DFT results

According to DFT (PBEsol), In2Ga3AlAs6 in P1 (-1.2% biaxial strain in the (001) plane) (remark: doubtful: it relaxed to a cell whose proportions differ from the given one's by over 8%) has a mean atomic volume of 24.0 Å³/atom.
At the DFT (PBEsol) level, Hg2SSe in P-4m2, tetragonal (-0.5% uniaxial deformation along [001]) shows a mean atomic volume of 27.2 Å³/atom.
At the HSE06@PBE level, demicheleite-(Br) (BiSBr) in Pnma (+1.2% uniaxial strain along [010]) shows a computed lowest direct bandgap of 2.769 eV. In experiments on BiSBr (Pnma), the smallest direct gap is 2.25 eV (nanostructure, optical absorption).
According to DFT (PBEsol), RuPt in P-6m2, hexagonal (at 8 GPa) has a lattice constant a of 2.713 Å, a c-axis lattice parameter of 4.351 Å, a ρ of 17.73 g/cm^3 and an average nearest-neighbor distance of 2.681 Å.
According to DFT (PBEsol), V2SnGeH2 in Pmm2 has a formation energy of -0.14 eV per atom.
At the DFT (PBEsol) level, Hf2N2O in I4/mmm, tetragonal shows a Hill-averaged shear modulus G_H of 43.69 GPa, a Hill-averaged Young's modulus of 120.8 GPa, a ν_VRH of 0.382, a v_L (polycrystal) of 5.405 km/s, a transverse elastic wave velocity in the polycrystal of 2.362 km/s and a Debye temperature from elastic constants of 308.8 K.
At the SevenNet-0 (machine-learned potential) level, Ce2AsO2 in I4/mmm shows a K_0 of 82 GPa.
At the PET-MAD-S 1.6 (machine-learned potential) level, PtCu2 in P-3m1, trigonal ((0001) biaxial strain, ε = +0.5%) shows a ΔE vs. the undeformed cell of 0.660 meV/atom and a mean biaxial stress (tension positive) of 1.592 GPa.
At the r2SCAN meta-GGA level, TaWMo2N2 in P2_1/m, monoclinic (remark: doubtful: it includes the strain energy of another functional's geometry) shows a formation energy of -0.53 eV per atom.
According to DFT (PBEsol), Al6N3PAs2 in Cm (-1.5% uniaxial strain along [001]) has a lattice constant a of 13.25 Å, a b-axis lattice constant of 3.514 Å, a c-axis lattice parameter of 8.095 Å, a ρ of 3.513 g/cm^3, an average nearest-neighbor distance of 2.032 Å and a shortest N nearest-neighbour distance of 1.883 Å.
At the r2SCAN meta-GGA level, AlB2-type TiB2 shows a ρ of 4.504 g/cm^3, an average nearest-neighbor distance of 1.958 Å, a lattice constant a of 3.028 Å, a c-axis lattice parameter of 3.227 Å and a mean bond length between the Ti site and its 12 nearest neighbours of 2.379 Å. Measurements on TiB2 (P6/mmm) find a density of 4.5 g/cm³ (whisker) and a = 3.025, c = 3.226 Å (X-ray powder diffraction).
At the r²SCAN+D3(BJ) level, InGaAl2Se6 in R3 shows an electron effective mass m* of 0.08 m₀.
At the SevenNet-l3i5 (machine-learned potential) level, SiGe3 in P-4m2, tetragonal (+3.6% equibiaxial strain in (001), other strain components zero) (remark: without LO-TO splitting) shows an ω_max(Γ) of 314 1/cm.
According to DFT (PBE), Ba2ZrSnO6 in P4/mmm, tetragonal (at 12 GPa) (remark: without LO-TO splitting) has an ω_max(Γ) of 799 1/cm.
According to GFN1-xTB (tight binding), Sn3Si5 in Cmm2, orthorhombic has a Debye temperature from elastic constants of 272.1 K.
At the SevenNet-l3i5 (machine-learned potential) level, face-centered cubic Co (+1.5% uniaxial deformation along [111]) shows a mean atomic volume of 11.1 Å³/atom. In the lab, unstrained Co (Fm-3m) shows a volume of 11.13 Å³/atom (diffraction).
At the SevenNet-0 (machine-learned potential) level, spinel CdAl2S4 in Fd-3m shows a mean atomic volume of 19.9 Å³/atom. When CdAl2S4 (I-4) is measured, the volume is 22.82 Å³/atom (diffraction).
At the DFT (PBE) level, PtNiGe2 in Pmc2_1, orthorhombic ((001) biaxial strain, ε = +3.6%) shows a DOS near E_F (about ±0.2 eV) of 0.380 states/eV per atom and a mean biaxial stress (tension positive) of 4.419 GPa.
According to rigid-ion Morse (force field), ZrGe2O6 in C222, orthorhombic (remark: without LO-TO splitting) has an ω_max(Γ) of 1058 1/cm.
According to DFT (PBE), W2MoSe9 in Cmmm, orthorhombic has a ρ of 4.950 g/cm^3, an average nearest-neighbor distance of 2.473 Å, a lattice constant a of 9.622 Å, a b-axis lattice constant of 16.65 Å, a c-axis lattice parameter of 4.917 Å and a mean bond length between the Se site and its 2 nearest neighbours of 2.484 Å.
According to WC, PbHfO3 in P4mm, tetragonal (at 4 GPa) (remark: doubtful: it includes the strain energy of another functional's geometry) has an enthalpy relative to the Pm-3m phase of -20.42 meV/atom.
At the DFT (PBEsol) level, a sheet of C shows a workfunction of 4.31 eV.
At the DFT (PBE) level, La2O3 in P6/mmm, hexagonal (relaxed from P321) (remark: without LO-TO splitting) shows an ω_max(Γ) of 554 1/cm. As measured, La2O3 (P-3m1) has a highest zone-centre phonon of 408 cm⁻¹ (single crystal, Raman spectroscopy).
At the DFT (PBEsol) level, BeZnSeTe in R3m, rhombohedral shows a softest optical mode frequency at q = 0 (negative if unstable) of 61.06 1/cm.